formula & space group & functional & formation energy [eV/atom] & experiment \\
\hline
Ba3WO6 & R-3 & r2SCAN meta-GGA & -2.87 & - \\
Ca4Au3Ge & Pmm2 & r2SCAN meta-GGA & -0.79 & - \\
hexagonal Gd$_3$Mg$_3$AuTl$_2$ & P$\bar{6}$2m, no. 189 & r2SCAN meta-GGA & -0.52 & - \\
tetragonal Rb$_2$AgF$_5$ & P4/mmm, no. 123 & r2SCAN meta-GGA & -2.15 & - \\
monoclinic Ca$_5$MnS$_6$ & C2/m, no. 12 & r2SCAN meta-GGA & -2.20 & - \\
YSbO2S & P21/m & r2SCAN meta-GGA & -2.23 & - \\
Ag2AlTeSe4 & P1 & r2SCAN+rVV10 & -0.27 & - \\
tetragonal CaLa$_2$YIr & P4/mmm, no. 123 & r2SCAN meta-GGA & -0.37 & - \\
rhombohedral Tl$_4$SmDy$_3$S$_8$ & R$\bar{3}$m, no. 166 & r2SCAN+rVV10 & -1.73 & - \\
tetragonal Ti$_4$Rh$_3$Zn & P4/mmm, no. 123 & r2SCAN meta-GGA & -0.64 & - \\
monoclinic La$_6$P$_2$TeS$_3$ & C2/m, no. 12 & r2SCAN+rVV10 & -2.16 & - \\
Ta2P5 & Pnma & r2SCAN meta-GGA & -0.60 & - \\
orthorhombic Mg$_5$MnPt$_6$ & Immm, no. 71 & r2SCAN meta-GGA & -0.87 & - \\
orthorhombic Rb$_2$ZrAs$_2$ & Ibam, no. 72 & r2SCAN+rVV10 & -0.85 & - \\
orthorhombic Y$_4$GaSbN & Cmcm, no. 63 & r2SCAN meta-GGA & -1.14 & - \\
RbZnPuF6 & Imma & r2SCAN+U & -3.37 & - \\
cubic Co$_4$InSe$_8$ & F$\bar{4}$3m, no. 216 & r2SCAN meta-GGA & -0.35 & - \\
hexagonal Ni$_3$In & P6$_3$/mmc, no. 194 & r2SCAN meta-GGA & -0.06 & formation enthalpy = -46.93 kJ/mol (298.15 K, experimental value quoted from Schmid) \\
Pa6C5H & C2/m & r2SCAN meta-GGA & -0.55 & - \\
orthorhombic SrMg$_2$Ga$_6$ & Immm, no. 71 & r2SCAN meta-GGA & -0.30 & - \\
tetragonal BiAmO$_2$Cl$_2$ & P4mm, no. 99 & r2SCAN meta-GGA & -2.19 & - \\
hexagonal CrZn$_5$ & P$\bar{6}$2m, no. 189 & r2SCAN meta-GGA & 0.01 & - \\
monoclinic Sr$_3$In$_4$Al$_2$ & Cm, no. 8 & r2SCAN meta-GGA & -0.49 & - \\
tetragonal Pt$_7$Ga$_2$Sn & I4/mmm, no. 139 & r2SCAN meta-GGA & -0.46 & - \\
orthorhombic Ni$_8$ZnSi$_2$ & Immm, no. 71 & r2SCAN meta-GGA & -0.32 & - \\
tetragonal Cs$_3$SnBr$_7$ & P4/mbm, no. 127 & r2SCAN+rVV10 & -1.51 & - \\
triclinic C$_{14}$H$_{12}$BrN$_5$O$_2$ & P$\bar{1}$, no. 2 & r2SCAN+rVV10 & -0.15 & - \\
SrPtRhO6 & P312 & r2SCAN meta-GGA & -1.24 & - \\
orthorhombic CuInUSe$_3$ & Cmcm, no. 63 & r2SCAN+rVV10 & -0.93 & - \\
tetragonal Zr$_2$MnPt$_3$Si$_4$ & P$\bar{4}$m2, no. 115 & r2SCAN meta-GGA & -0.91 & - \\
tetragonal W$_8$Mo & I4/mmm, no. 139 & r2SCAN meta-GGA & 0.01 & - \\
tetragonal Rb$_4$AgCu$_3$F$_{12}$ & I4/mmm, no. 139 & r2SCAN meta-GGA & -2.31 & - \\